DFT results

wurtzite GeC in P6<sub>3</sub>mc by GFN1-xTB (tight binding) → average volume per atom 12 Å3/atom
zinc-blende GaSb, (110)-plane biaxial strain: +0.75% by DFT-PBEsol → average volume per atom 29 Å3/atom
LiRhIn2 in Fm-3m by DFT-PBEsol → average volume per atom 17 Å3/atom
Ru3Al in Immm by DFT-PBEsol → average volume per atom 13 Å3/atom
antifluorite Na<sub>2</sub>Se, (110)-plane biaxial strain: -1% by DFT (LDA) → average volume per atom 24 Å3/atom; vs measured: unstrained Na2Se (Fm-3m): volume = 26.31 Å³/atom (diffraction)
hexagonal close-packed Ti, at 4.5 GPa by AM05 → average volume per atom 16 Å3/atom; vs measured: Ti (P63/mmc) at ambient pressure: volume = 17.64 Å³/atom (diffraction)
Hf<sub>3</sub>NbC<sub>4</sub> (hafnium niobium carbide) in Pm-3m by PET-OMAD-S (machine-learned potential) → average volume per atom 12 Å3/atom
PbFCl-type CaFCl by DFT-PBEsol → average volume per atom 17 Å3/atom; vs measured: volume = 17.23 Å³/atom (diffraction)
AlBPSb in P3m1, uniaxial [0001] strain of +1.6% by PBEsol+SOC → average volume per atom 20 Å3/atom
calcite-type MgCO<sub>3</sub>, (0001)-plane biaxial strain: -1% by PET-MAD-S 1.6+D3(BJ) (machine-learned potential) → average volume per atom 9 Å3/atom; vs measured: unstrained MgCO3 (R-3c): volume = 9.29 Å³/atom (diffraction)
Pb<sub>2</sub>HgTe<sub>3</sub> (lead mercury telluride) in P-3m1 by DFT (LDA) → average volume per atom 30 Å3/atom
zinc-blende CdSe in F-43m, at 4.5 GPa by PET-OMat-S (machine-learned potential) → average volume per atom 28 Å3/atom; vs measured: CdSe (P63mc) at ambient pressure: volume = 28.05 Å³/atom (diffraction)
L12 TaCo3 in Pm-3m by EAM (force field) → average volume per atom 12 Å3/atom; vs measured: volume = 12.36 Å³/atom (diffraction)
SrZn<sub>2</sub>Sb<sub>2</sub> (strontium zinc antimonide) in P-3m1 by PET-MAD-S 1.6 (machine-learned potential) → average volume per atom 27 Å3/atom; vs measured: volume = 27.06 Å³/atom (diffraction)
intermetallic AlIrAgCu in P3m1 by optB88-vdW → average volume per atom 15 Å3/atom
W in Im-3m by DFT-PBE → average volume per atom 16 Å3/atom; vs measured: volume = 15.85 Å³/atom (diffraction)
CSi<sub>3</sub> in R3m by DFT-r2SCAN → average volume per atom 15 Å3/atom
rock-salt SrSe in Fm-3m by DFT-r2SCAN → average volume per atom 31 Å3/atom; vs measured: volume = 30.23 Å³/atom (diffraction)
TaMo<sub>3</sub>N<sub>4</sub> (tantalum molybdenum nitride) in P-6m2 by DFT-PBEsol → average volume per atom 10 Å3/atom
GaAlP2 in P-4m2 by DFT-PBEsol → average volume per atom 20 Å3/atom
WP (tungsten phosphide) in P-6m2 by DFT-r2SCAN → average volume per atom 14 Å3/atom; vs measured: WP (Pnma): volume = 14.39 Å³/atom (diffraction)
wurtzite AlN by DFT-PBEsol → average volume per atom 10 Å3/atom; vs measured: volume = 10.43 Å³/atom (diffraction)
TaSiC<sub>2</sub> in R3m by DFT-PBEsol → average volume per atom 12 Å3/atom
NaCl-type BaSe by PET-OMAD-S (machine-learned potential) → average volume per atom 35 Å3/atom; vs measured: volume = 35.94 Å³/atom (diffraction)